Compound & Symmetry & System & Theory & Remark & Result & expt. \\
\hline
MgSe$_{4}$W & P2/c & - & GGA-PBEsol & - & volume 23.1 Å³/atom & - \\
AuIrMoV & Pmmm & - & r²SCAN & - & volume 14.8 Å³/atom & - \\
Pd$_{5}$Sn & R32 & - & r²SCAN & - & lattice constant a 4.839 Å; lattice constant c 13.88 Å; density 11.52 g/cm³; mean distance to the nearest neighbour 2.791 Å & - \\
BiGe$_{2}$SbSe$_{5}$ & Cm & - & evGW@r2SCAN & - & calculated band gap 0.29 eV & - \\
AgBa$_{2}$Cd$_{3}$Ge$_{4}$ & C222 & - & GGA-PBEsol & - & shear modulus (Hill average) 33.55 GPa; Young's modulus (Hill average) 84.22 GPa; Poisson's ratio (Hill average) 0.255; longitudinal speed of sound in a polycrystal 3.787 km/s; transverse speed of sound in a polycrystal 2.172 km/s; elastic Debye temperature 250.5 K & - \\
ordered Hg$_{0.25}$Cd$_{0.75}$S$_{0.5}$Te$_{0.5}$ & P3m1 & - & MACE-MPA-0 (machine-learned potential) & without LO-TO splitting & highest zone-center phonon frequency 246 cm-1 & - \\
ordered Hf$_{0.5}$Ti$_{0.5}$Se$_{1.5}$S$_{0.5}$ & C2 & - & r2SCAN+rVV10 & - & density 5.945 g/cm³; mean distance to the nearest neighbour 2.531 Å; lattice constant a 12.18 Å; lattice constant b 7.251 Å; lattice constant c 6.264 Å; β of the conventional cell 90.00 ° & - \\
AlCdGaSc & Pmmm & - & HSE & - & volume 18.6 Å³/atom & - \\
Cl$_{3}$Na$_{2}$Tl & Immm & - & GGA-PBEsol & - & formation energy -1.53 eV/atom & - \\
delta-GaSe & - & uniaxially strained by +1% along [1-100] & r2SCAN0 & - & calculated smallest direct gap 2.638 eV & GaSe (P63mc): band gap 3.5 eV (film, 1 layer, 77 K, scanning tunnelling spectroscopy) \\
Bi$_{3}$Sn & Pmm2 & - & GGA-PBEsol & doubtful & mean Fermi velocity 6.344 10⁵ m/s & - \\
IrSi$_{2}$ & P-62m & keeping the IrGa$_{2}$ lattice & SG4 & - & density of states within about 0.2 eV of the Fermi level 0.587 states/eV per atom & - \\